Within rSCAN, PtPd2In (P4/mmm) (remark: doubtful: it includes the strain energy of another functional's geometry) is found to have a formation energy of -0.47 eV/atom.

Within HSE06, Pd3S2 (R32) is found to have a formation energy of -0.31 eV/atom.

Within r2SCAN, HfZrRu2Sn2 (P-4m2) is found to have a density of 9.287 g/cm³, a mean distance to the nearest neighbour of 2.737 Å, a lattice constant a of 4.478 Å, a lattice constant c of 6.323 Å and a mean distance from the Sn site to its 4 nearest neighbours of 2.741 Å.

Sc2ZrGa (Pmmm) was studied in HSE06, where its calculated band gap equals 0.00 eV.

ilmenite-type calcium stannate (ε_biax = -2% in the (0001) plane) was studied in PET-OMAD-S (machine-learned potential), where its energy relative to the unstrained cell equals 9.507 meV/atom and its mean in-plane stress, positive in tension equals -5.806 GPa.

Ca3ZnSn2 (P4/mmm) was studied in HSE06, where its volume equals 27.2 Å³/atom.

carbon (C) (Fd-3m) ([111] axis strained uniaxially by -1.2%) was studied in LDA, where its volume equals 5.4 Å³/atom. In experiments on unstrained C (Fd-3m), the volume is 5.67 Å³/atom (diffraction).

RhPt3Zn4 (P4/mmm) was studied in r2SCAN, where its density of states within about 0.2 eV of the Fermi level equals 0.197 states/eV per atom.

Within MACE-MPA-0 (machine-learned potential), FeGa (Cmcm) (remark: not the ground state; doubtful: it relaxed to a cell whose proportions differ from the given one's by over 8%; without LO-TO splitting) is found to have a highest zone-center phonon frequency of 261 cm-1.

indium arsenide (InAs) (Cmc2_1) was studied in PBEsol, where its volume equals 28.2 Å³/atom. In the lab, InAs (F-43m) shows a volume of 27.79 Å³/atom (diffraction).

CsAcTeSe (R3m) was studied in AM05, where its formation energy equals -1.59 eV/atom.

Within vdW-DF3-opt1, thallium(I) selenide (Tl2Se) (P-3m1) is found to have a lowest optical phonon at the zone centre (negative if imaginary) of 55.60 cm⁻¹.